Calculated properties

We ran GGA-PBEsol on a slab model of the (11-20) surface of Hf2ZnN (thickness t ≈ 10 Å (ordered-cell indices), Mn substitution at the outermost Zn sites) and found that its magnetic moment is 0.2 μB per atom.
Experiment gives BaFeO3 (Pm-3m) a saturation moment per atom of 0.7 μB (cubic perovskite, powder, in a saturating field, magnetisation). We ran r²SCAN+rVV10 on cubic BaFeO3 and found that its magnetic moment is 0.8 μB per atom.
When the (001) surface of sanguite (KCuCl3) (P21/c) (8.6 Å film) is calculated with GGA-PBEsol (remark: not the ground state; doubtful), the magnetic moment is 0.0 μB per atom.
We ran GGA-PBEsol on a (0001) slab of FeCu2Al4 (#166) (t_film = 13.2 Å) and found that its magnetic moment is 0.1 μB per atom.
When paramontroseite VO2 (#62) is calculated with GGA-PBEsol, the magnetic moment is 0.3 μB per atom.
When Fe6PdPt3Ni4 (#1) is calculated with HSE (remark: doubtful: the cells may be in different spin or electronic states, so their differences needn't come from the stated change), the magnetic moment is 1.7 μB per atom.
We ran HSE on Ti3Au5 (#123) and found that its magnetic moment is 0.3 μB per atom.
We ran HISS on VSnS4 (#31) and found that its magnetic moment is 0.2 μB per atom.